Calculated properties

Crystal; Space group; System; observed; Method; Volume [Å³ per atom]
Pd2AuAgSr2Si4; C222; -; -; DFT (r2SCAN); 19.2
RuTe2; Pa-3; pressurized to 2 GPa; RuTe2 (Pa-3) at ambient pressure: volume 21.75 Å³/atom (diffraction); LAK; 23.1
MnMgP; P4/nmm; -; -; SOGGA; 14.0
TaNa2SBr5; I4mm; -; -; DFT (PBEsol); 30.0